First-principles data

CdI2-type Cl2Mg by PBE+D3(BJ) → a-axis length 3.623 Å, c-axis lattice parameter 5.857 Å, density 2.374 g/cm^3, mean distance to the closest neighbouring atom 2.504 Å, average distance d_avg from Mg to the 6 nearest atoms 2.504 Å; vs measured: a = 3.641, c = 5.927 Å (diffraction); Cl2Mg (hexagonal, R-3m): density 2.333 g/cm³ (calculated from X-ray cell)
monoclinic Al3GaN6ScY (space group #5) by PBE → cell volume per atom 10.3 Å3/atom
(100) alpha-F2HK surface, film thickness 5.5 Å by r²SCAN → electron affinity χ 0.96 eV
(11-20) rhombohedral GaInPSb surface (space group #160), film thickness 6.4 Å by PBE (remark: doubtful: it includes the strain energy of another functional's geometry) → surface energy per unit area 0.51 J m-2
trigonal AsGa2N (space group #156), Ge atom occupying an As lattice site (Ge_{As}) (site 1 of 4), x_Ge = 25% by r²SCAN → average DOS within approximately ±0.4 eV of the Fermi level 0.129 states/eV per atom
tetragonal Cd2SSe (space group #115), Sb atom occupying a Se lattice site (Sb_{Se}), 1-in-8 replacement by PET-OMat-S (machine-learned potential) → substitutional energy 2.15 eV
(110) tetragonal SSeSr2 surface (space group #123), film thickness 15.5 Å by r²SCAN → surface energy per unit area 0.42 J m-2
In3AlP4 (space group Cm), (010) surface, 6.2 Å film by HSE06@PBE → electron affinity χ 4.44 eV
ZrSiO4 (space group I41/amd), (110) surface, 7.0 Å film by LDA → electron affinity χ 3.77 eV
(111) c-Si surface, 9.4 Å thick hydrogen-passivated film by rSCAN (remark: doubtful: it includes the strain energy of another functional's geometry) → surface energy γ relative to the bulk crystal and gas-phase H2 0.098 J m-2
(001) tetragonal O4SnZr surface (space group #141), film thickness 3.4 Å by LAK → electron affinity χ 5.63 eV
perovskite F3KMg (space group #221), Ag atom occupying a K lattice site (Ag_{K}), 1-in-7 replacement by BLYP (remark: doubtful: it includes the strain energy of another functional's geometry) → substitutional energy 3.95 eV
(110) MoSi2-type HfPd2 surface, film thickness 12.1 Å by PBE → work function Φ 4.20 eV
monoclinic S5Sb4Se (space group #8), freestanding sheet, thickness 1 layer by PBE+D3(BJ) (remark: doubtful) → ionization potential (IP) 5.56 eV
orthorhombic N2SSc3 (space group #71) by PBE → average distance d_avg from N to the 6 nearest atoms 2.331 Å
B4Co2Mo, (001)-oriented film, around 12 Å in thickness by r²SCAN → average DOS within approximately ±0.2 eV of the Fermi level 0.344 states/eV per atom
hexagonal Cl3Zr (space group #193), Ta atom occupying a Zr lattice site (Ta_{Zr}), 1-in-6 replacement by SevenNet-0 (machine-learned potential) (remark: doubtful: it includes the strain energy of another functional's geometry) → substitutional energy 2.18 eV
(100) monoclinic CrPt4V surface (space group #12), film thickness 12.6 Å by PBE (remark: not the ground state) → surface energy per unit area 1.98 J m-2
(010) monoclinic AgKO2 surface (space group #14), film thickness 5.6 Å by PBEsol → mean distance to the closest neighbouring atom 2.119 Å, film thickness measured between the outermost atomic centers 4.758 Å, shortest nearest-neighbor distance 1.904 Å
orthorhombic Al2EuGaPt (space group #42) by PBEsol → cell volume per atom 19.2 Å3/atom
tetragonal Mg4Se5Zn (space group #87), neutral Se vacancy (V_{Se}) (next to 4 Mg and 2 Zn), supercell size: 30 atoms by PBE → average outward breathing displacement of the defect's nearest neighbours 0.311 Å, maximum displacement of a host atom from its unrelaxed position 0.335 Å
(110) zincblende SZn surface (space group #216), film thickness 5.7 Å by r2SCAN+rVV10 → theoretical lowest direct bandgap 2.931 eV; vs measured: bulk SZn (β, F-43m): band gap 3.54 eV (300 K)
(010) orthorhombic P2W surface, film thickness 16.6 Å by LDA → mean distance to the closest neighbouring atom 2.265 Å, film thickness measured between the outermost atomic centers 15.66 Å, shortest nearest-neighbor distance 2.141 Å
TiMoCN (space group P3m1) by PBE → cell volume per atom 10.2 Å3/atom